Computed values

UV₂Si₂C (P4/mmm, no. 123) by r²SCAN => volume per atom 14.3 Å^3/atom
Hf₂ZrB₆ (P6/mmm, no. 191) by r²SCAN => magnetic moment per atom 0.00 μB/atom
β-zirconium chloronitride by HSE06+D3 => calculated band gap 2.72 eV; vs measured: band gap 2.5 eV
Hf₂Sb (I4/mmm, no. 139) by r²SCAN+rVV10 => volume per atom 21.4 Å^3/atom
monoclinic cupric fluoride by r²SCAN => volume per atom 11.5 Å^3/atom; vs measured: volume 11.57 Å³/atom (diffraction)
SrGaGeH (P3m1), face: (0 0 1) by a learned potential, on slabs that it relaxed and DFT didn't => Wulff-averaged surface energy from slabs optimized by a machine learning interatomic potential without DFT relaxation 0.96 J/m2, Wulff area fraction of the main facet family from slabs relaxed with a machine-learning potential but not with DFT 23 %, Wulff shape flatness (MLIP-relaxed slabs, no DFT relaxation) 1.14, equilibrium morphology elongation (slabs optimised with an ML potential, not with DFT) 1, equilibrium morphology sphericity (slabs optimised by ML potential, not by DFT) 0.95, relative area of the {001} form in the equilibrium morphology (slabs optimised with a machine-learning force field, not by DFT) 23 %
ScPd₂Bi (Fm3̄m, no. 225) by r²SCAN => volume per atom 18.8 Å^3/atom
+1.3%-strained GaSb by PBEsol => formation energy with respect to the binary compounds 0.0 meV/atom
scandium monogermanide (ScGe) (Cmcm, no. 63), (001) surface plane by r²SCAN => WF 3.70 eV
BaCl₂·H₂O (Pnma, no. 62) by GW (G0W0 from r²SCAN) => calculated band gap 8.23 eV
CoNi₃B₄ (001) surface (Amm2, no. 38) by PET-MAD => transition-state energy for H₂O dissociation (MLIP energies and geometries) 0.69 eV, adsorption energy of intact H₂O from a machine-learned potential, with geometries optimized by the same potential -0.53 eV, H₂O dissociation final-state energy EFS (adjacent fragments, ML potential energies and geometries) 0.02 eV
YScPd2 (Fm-3m) by r²SCAN+rVV10 => magnetic moment per atom 0.00 μB/atom
Zn-based ZIF with Cl at ring position 2 and H at ring positions 4 and 5 by r²SCAN-D4 => bulk modulus K 7.80 GPa, Di 10.9 angstrom
VO3 (threefold site) adjacent to Ta and Sr in HfO₂ with Δμ(O) = −2 eV by HSE06 => trap depth of the first electron 1.77 eV, optical depth of the first trapped electron 3.14 eV, effective correlation energy U 0.286 eV, Eb 2.09 eV
Cs₂Pt₅GaP₂ (P4/mmm, no. 123) by r²SCAN+rVV10 => heat of formation -0.60 eV per atom
AcRuGa₂ (Cmcm, no. 63) by r²SCAN => heat of formation -0.57 eV per atom